Simulation summary

HSE06@PBE gives LaAgOS [P3m1] (+0.8% biaxial strain in the (0001) plane) a theoretical bandgap energy of 1.37 eV. SevenNet-0 (machine-learned potential) predicts that In2GeSiO7 [Cm] (ε_biax = +1.2% in the (001) plane) has a mean atomic volume of 13.1 Å³/atom. MACE-MPA-0 (machine-learned potential) predicts that ε-Fe3N (ε_biax = -2% in the (11-20) plane) has a strain energy Es of 7.586 meV/atom and a mean biaxial stress (tension positive) of -6.064 GPa. LDA gives ordered Ge0.25Si0.75 [Cm] (remark: doubtful: it includes the strain energy of another functional's geometry) a formation enthalpy of 0.01 eV/atom. PBEsol predicts that WHfN2 [P-6m2] (pressurized to 7.5 GPa) has a mean atomic volume of 10.4 Å³/atom. PBEsol predicts that ordered HgS0.5Se0.5 [R-3m] has a formation enthalpy of -0.12 eV/atom. PBEsol gives NiKNaF4 [I4mm] a magnetization M of 0.29 μB per atom. PBEsol+D3 gives SnGe2SiO8 [C2/m] (ε_biax = -0.5% in the (001) plane) an electron band mass of 0.26 mₑ. EAM (force field) predicts that W3TaTi2 [P3m1] (+1.6% biaxial strain parallel to (0001), zero out-of-plane strain) has a strain energy Es of 11.56 meV/atom and a mean biaxial stress (tension positive) of 6.679 GPa. PBE predicts that D022 VPt3 [I4/mmm] (-1% uniaxial strain along [110]) has a magnetization M of 0.14 μB per atom. Experiment gives unstrained VPt3 (I4/mmm) a saturation moment per atom of 0.025 μB (4.2 K, high-field magnetization to 150 kOe). PET-OMat-S (machine-learned potential) gives NiCoFe2 [P4mm] (uniaxially strained by +3% along [110]) a strain energy Es of 7.590 meV/atom and a uniaxial normal stress (compression negative) of 7.265 GPa. PET-OMat-S (machine-learned potential) predicts that Ga2InAs2Sb [I-4m2] has a bulk modulus K of 49 GPa. PBE0@PBE gives wurtzite MgS [P6_3mc] a theoretical bandgap energy of 5.19 eV. PBE predicts that NiRu [R-3m] (ε_biax = +1.5% in the (0001) plane) has a mean atomic volume of 12.8 Å³/atom. r2SCAN+D3(BJ) gives MoZrS4 [Cm] an average Zr-site bond length (6 nearest neighbors) of 2.549 angstrom. r2SCAN gives Nb3Ti3C4 [P-3m1] (pressurized to 2.5 GPa) a unit-cell edge length a of 3.090 angstrom, a cell parameter along the c axis of 15.31 angstrom, a theoretical density of 6.168 g/cm^3, an avg. NN distance rNN of 2.130 angstrom, a smallest first-neighbour distance of titanium of 2.072 angstrom and a first-shell Ti bond distance (max.) of 2.202 angstrom. PBEsol gives rock salt KF (uniaxially strained by +0.5% along [111]) (remark: without LO-TO splitting) an ω_max(Γ) of 183 cm-1. Experimentally, unstrained KF (Fm-3m) has a highest zone-centre phonon of 185.8 cm⁻¹. GLLB-SC gives Ga7AlN8 [Cm] (-1.5% uniaxial strain along [010]) a reciprocal of the direction-averaged inverse hole effective mass of 0.559 mₑ. PBEsol predicts that Hf2SrBaO6 [P4/mmm] (ε_biax = -0.8% in the (110) plane) (remark: doubtful) has a reciprocal of the direction-averaged inverse hole effective mass of 1.178 mₑ. rev-vdW-DF2 gives PbVCSn [P3m1] (fixed PbSiCSn cell) an avg. NN distance rNN of 2.409 angstrom and a mean first-shell distance at the V site of 1.948 angstrom. r2SCAN predicts that CuO [P4_2/mmc] has a D(E) averaged from about 0.2 eV below to about 0.2 eV above EF of 0.534 states/eV per atom and a ⟨vF⟩ of 3.096 10⁵ m/s. PBE predicts that MoTiSi4 [Amm2] (ε_biax = +3% in the (001) plane) has a unit-cell edge length a of 3.671 angstrom, a lattice parameter b of 3.590 angstrom, a cell parameter along the c axis of 13.21 angstrom, a theoretical density of 4.887 g/cm^3, an avg. NN distance rNN of 2.547 angstrom and a smallest first-neighbour distance of molybdenum of 2.629 angstrom. LDA gives Sc2Ge2S5 [P-3m1] a minimum optical phonon frequency ω_min at the Γ point (imaginary modes negative) of 35.41 cm-1. WC gives Cr2TiHfN4 [P2/m] (remark: doubtful: it includes the strain energy of another functional's geometry) a formation enthalpy of -1.46 eV/atom. PBEsol gives AlGaCu2O4 [Pnnm] (ε_biax = -3% in the (001) plane) a strain energy Es of 28.19 meV/atom and a mean biaxial stress (tension positive) of -14.63 GPa. PBE gives YRbOTe [Pmm2] (-2.25% biaxial strain parallel to (001), zero out-of-plane strain) a strain energy Es of 8.347 meV/atom and a mean biaxial stress (tension positive) of -1.829 GPa. PBEsol gives Cd2SrS3 [Cmmm] a theoretical bandgap energy of 0.00 eV. PBEsol gives AlBiS3 [R3c] a theoretical density of 5.269 g/cm^3, an avg. NN distance rNN of 2.461 angstrom, a unit-cell edge length a of 6.619 angstrom, a cell parameter along the c axis of 16.55 angstrom and an average S-site bond length (2 nearest neighbors) of 2.437 angstrom. r2SCAN gives Co3Fe3Mn2 [Pmm2] (uniaxially strained by +3.6% along [100]) a magnetization M of 2.39 μB per atom. PBE gives BiAg5S4Cl2 [Amm2] a formation enthalpy of -0.20 eV/atom. PBE gives SnRu2CaO6 [R32] a formation enthalpy of -1.39 eV/atom. PBE predicts that AlB2-type YB2 [P6/mmm] (uniaxial [1-100] strain of +1.5%, laterally clamped) has a D(E) averaged from about 0.2 eV below to about 0.2 eV above EF of 0.313 states/eV per atom and a ⟨vF⟩ of 6.138 10⁵ m/s.